Simulation summary

C12H9NOS2 [P21/c] / rVV10 (remark: doubtful: the cell isn't fully relaxed) / volume: 10.7 Å³ per atom; vs experimental value: volume 11.04 Å³/atom (100 K, diffraction)
MnCoPd$_2$Cu$_8$ [I4mm] / HSE06 / magnetic moment: 0.56 μB per atom
NaSeO$_2$F [P2$_1$/m] / r2SCAN / mean distance from the Na site to its 7 nearest neighbours: 2.484 Å
SrMgSb [I4/mmm], on the lattice of CaMgSb / r2SCAN+SOC / calculated band gap: 0.00 eV
Co$_2$SSe [I-42d] / r2SCAN / density of states within about 0.2 eV of the Fermi level: 1.054 states/eV per atom
HgAs$_2$ [Pna2$_1$], in the ZnAs$_2$ lattice / r2SCAN / calculated smallest direct gap: 0.996 eV
Ba$_2$GaFe$_3$O$_8$ [P3] / LDA+U (remark: not the ground state) / calculated band gap: 1.56 eV
Ni$_3$CoInBi [P-6m2] / HISS+SOC / density of states within about 0.2 eV of the Fermi level: 0.481 states/eV per atom